DFT results

MgSc3O (Cmmm) was studied in WC, where its DOS near E_F (about ±0.2 eV) equals 0.639 states/eV per atom. In the lab, ZnWO4 (P2/c) at ambient pressure shows a volume of 11.07 Å³/atom (293 K, diffraction). Within GGA-PBEsol, monoclinic zinc tungstate (at 20 GPa) is found to have a mean atomic volume of 10 A^3/atom.